Simulation summary

Compound  Space group  Case  Method  Result  expt.
CuAu-ordered Ga2SbAs  P-4m2  -  PBEsol  D_calc 5.458 g/cc; mean nearest-neighbor separation 2.523 Å; average nearest-neighbor distance around Sb (CN = 4) 2.612 Å; average nearest-neighbor distance around As (CN = 4) 2.493 Å  -
Os  P63/mmc  Ru substituting for Os, 1 in 36  PBEsol  near-Fermi-level density of states (DOS, window half-width ≈ 0.4 eV) 0.570 states/eV per atom  -
H2MnO2  #12  -  LDA+U  max. atomic spin moment ms 4.595 μB  H2MnO2 (P-3m1): ordered moment = 4.95 μB (powder, for Mn, low-temperature magnetic structure determination)
B5NP4  #8  -  PBEsol  a 10.20 Å; b 3.086 Å; c lattice constant 7.544 Å  -